{"formula": "2H-AgGaO2", "xc": "HSE", "calculated VBM–CBM gap [eV]": 2.09, "experimental value": "AgGaO2 (3-layer polytype, R-3m): band gap 2.5 eV (powder, diffuse reflectance)"}
{"formula": "TlGaF6", "sg": "P312", "xc": "HSE", "calculated VBM–CBM gap [eV]": 4.59}
{"formula": "L12 PtCu3", "xc": "r2SCAN+rVV10", "calculated VBM–CBM gap [eV]": 0.00, "experimental value": "band gap 0 eV (ordered L1_2, metallic, no gap)"}
{"formula": "ZnAsO2Cl", "sg": "P4mm", "xc": "r2SCAN+D4", "calculated VBM–CBM gap [eV]": 1.81}